Compound  Symmetry  Case  lab value  Method  Remark  Result
MgSe₂  R3̄m, No. 166  biaxially strained by +2.4% in the (0001) plane  -  SCAN  -  volume 25.5 Å³/atom
BaMnSO  P2₁/m, No. 11  -  -  PBEsol  doubtful: two programs disagree under PBEsol  largest spin moment on one atom 3.436 μB
PtN₂O₂  R3̄m, No. 166  -  -  MS2  -  hole mass (harmonic mean over directions) 3.817 m_e
TiF (titanium monofluoride)  R3̄m, No. 166  biaxially strained by -2% in the (0001) plane  -  r2SCAN+D3(BJ)  -  lattice constant a 2.886 Å; lattice constant c 20.89 Å; density 4.422 g/cm³; mean distance to the nearest neighbour 2.078 Å; shortest distance from F to its first shell of neighbours 2.078 Å; longest distance from F to its first shell of neighbours 2.078 Å
NbRu7  P-6m2  -  -  PBEsol  -  lowest optical phonon at the zone centre (negative if imaginary) 50.32 cm⁻¹; resistivity from phonons at 300 K (in the basal plane) 11.12 μΩ cm; resistivity from phonons at 300 K (along c) 27.91 μΩ cm; electron-phonon coupling constant λ 0.590; electrons' mean free path at 300 K 6.075 nm
Cd4ZnSeTe4  I-4m2  -  -  PET-OMAD-S (machine-learned potential)  without LO-TO splitting  highest zone-center phonon frequency 185 cm-1
Y₂NiZn  Fm3̄m, No. 225  -  -  HSE06  -  density of states within about 0.2 eV of the Fermi level 0.479 states/eV per atom; mean Fermi velocity 5.458 10⁵ m/s
CuAl2-type iron digermanide  -  P = 6 GPa  -  PBEsol  -  net magnetic moment 0.33 μB/atom
NaInS  Cmcm, No. 63  -  -  r2SCAN  -  formation energy -0.94 eV/atom
W2InGaO8  Imm2  at 3 GPa  -  WC  -  density of states within about 0.4 eV of the Fermi level 0.442 states/eV per atom
SrSnO₃ (strontium stannate)  C2/m, No. 12  -  SrSnO3 (Pnma): volume 13.07 Å³/atom (diffraction)  PBEsol  -  volume 14.9 Å³/atom
Bi₄O₇  P1̄, No. 2  biaxially strained by -1.5% in the (100) plane  -  r2SCAN  without LO-TO splitting  highest zone-center phonon frequency 666 cm-1
In3AsSb2  Imm2  -  -  r2SCAN  -  volume 32.9 Å³/atom
InTaO₄ (indium tantalate)  C2/m, No. 12  uniaxial [010] strain of +1.5%  -  HSE06  -  calculated smallest direct gap 5.721 eV; energy relative to the unstrained cell 2.301 meV/atom; uniaxial stress, positive in tension 3.444 GPa
TiAu₂Zn  P4/mmm, No. 123  -  -  HSE06  -  density of states within about 0.2 eV of the Fermi level 0.606 states/eV per atom; mean Fermi velocity 5.715 10⁵ m/s
Ba₃Sc₂ZrO₉  P3̄m1, No. 164  -  -  r2SCAN  -  lattice constant a 5.922 Å; lattice constant c 7.265 Å; density 5.548 g/cm³; mean distance to the nearest neighbour 2.261 Å; mean distance from O to its 2 nearest neighbours 2.095 Å